First-principles data

DFT (LDA) run on ordered InP0.5As0.5 (space group P-4m2) finished: volume per atom = 26.2 Å^3/atom
PET-OMat-S (machine-learned potential) run on α-vanadia (space group Pmmn), +1% biaxial strain in the (100) plane (remark: doubtful: it relaxed to a cell whose proportions differ from the given one's by over 8%) finished: volume per atom = 14.4 Å^3/atom; vs measured: unstrained V2O5 (Pmmn): volume = 12.80 Å³/atom (292 K, diffraction)